Calculated properties

(10-10) Sn2TaTi3 surface (space group #164), thickness t = 8.1 Å by hybrid DFT (HSE06) => computed electronic band gap 0.00 eV
SnSSe (space group #216) by WC => computed electronic band gap 0.68 eV; vs observed: SnSSe (alloy, P-3m1): band gap = 1.59 eV (nanostructure, diffuse reflectance)
(100) AuCs2H5 surface (space group #107), thickness t = 6.2 Å by hybrid DFT (HSE06) => computed electronic band gap 2.58 eV
Fe4IrAl5 (space group P4/mmm), (110) surface, 6.1 Å film by HISS => computed electronic band gap 0.00 eV
(10-11) In4Rh2Ir surface (space group #166), thickness t = 3.8 Å by hybrid DFT (HSE06) => computed electronic band gap 0.00 eV
NiMn3 (space group #194) by vdW-DF2 => computed electronic band gap 0.00 eV
RuCoGa2 (space group Fm-3m), (110) surface, 8.3 Å film by DFT (r2SCAN) => computed electronic band gap 0.00 eV
(11-20) AuPd2Pt surface (space group #166), thickness t = 11.1 Å by hybrid DFT (HSE06) => computed electronic band gap 0.00 eV
(10-10) Zn2BeSTe2 surface (space group #186), thickness t = 10.4 Å by HSE12+SOC => computed electronic band gap 2.48 eV
(110) AlIrRuZr surface (space group #216), thickness t = 8.8 Å by HSEsol => computed electronic band gap 0.00 eV
SrNbO3 (space group Pnma) by r2SCAN+D3(BJ)-ATM => computed electronic band gap 0.00 eV
Pt5Zn4Ga (space group P4/mmm), (101) surface, 5.6 Å film by hybrid DFT (HSE06) => computed electronic band gap 0.00 eV
Sn2InPdBa, slab model of the (100) surface, thickness: approx. 10 Å, indexing: ordered cell by DFT (LDA) => computed electronic band gap 0.00 eV
PtNiTe10 (space group #12) by hybrid DFT (HSE06) => computed electronic band gap 0.00 eV
(111) Rh3Ti surface (space group #221), thickness t = 8.8 Å by HSEsol => computed electronic band gap 0.00 eV; vs observed: bulk Rh3Ti (Pm-3m): band gap = 0 eV (a metal, no gap)
Sn3Pb3Te2Se4 (space group #8) by DFT (r2SCAN) => computed electronic band gap 0.15 eV
Ni2CuAl4 (space group R3m), (11-20) surface, 4.1 Å film by DFT-PBEsol => computed electronic band gap 0.00 eV
In6NP3As2 (space group Cm) by LAK => computed electronic band gap 0.00 eV
Al4CuAu3La2 (space group #115) by DFT-PBEsol => computed electronic band gap 0.00 eV
MoSrF6 (space group #5) by DFT (LDA) => computed electronic band gap 0.00 eV
(110) GaSrP surface (space group #62), thickness t = 7.7 Å by HISS+SOC => computed electronic band gap 0.36 eV
AsP (space group #10) by optB88-vdW => computed electronic band gap 0.00 eV; vs observed: AsP (alloy, Cmce): band gap = 0.23 eV (FTIR absorption)
(11-20) Al2IrLa surface (space group #160), thickness t = 8.7 Å by HISS+SOC => computed electronic band gap 0.00 eV
Ru3Sc3BP2 (space group #189) by hybrid DFT (HSE06) => computed electronic band gap 0.00 eV
Au6Pd2Hf, slab model of the (100) surface, thickness: approx. 12 Å, indexing: ordered cell by HSEsol => computed electronic band gap 0.00 eV
(11-20) AuNiPd2 surface (space group #166), thickness t = 6.9 Å by HSE12s => computed electronic band gap 0.00 eV
Al4CuAg (space group #156) by DFT-PBEsol => computed electronic band gap 0.00 eV
CoIr3Sb4P4 (space group P1) by sX-LDA => computed electronic band gap 0.30 eV
(100) PtRu6 surface (space group #12), thickness t = 8.8 Å by vdW-DF => computed electronic band gap 0.00 eV
CuAgSb (space group #139) by DFT (r2SCAN) => computed electronic band gap 0.00 eV
(100) PdRh2Si2 surface (space group #127), thickness t = 13.8 Å by HISS => computed electronic band gap 0.00 eV
(110) NiK2F6 surface (space group #225), thickness t = 11.4 Å by hybrid DFT (HSE06) => computed electronic band gap 4.47 eV